Simulation summary

r2SCAN+D3(BJ) run on gold iodide AuI (Cmme) finished: average volume per atom = 32.6 Å^3/atom; vs experimental value: AuI (P42/ncm): volume 32.48 Å³/atom (diffraction)
HSE06+D3 run on montroydite (HgO) (Pnma), sheared by +2.25% between the [100] and [001] axes (remark: without LO-TO splitting) finished: highest phonon wavenumber at q = 0 (without LO–TO splitting) = 620 1/cm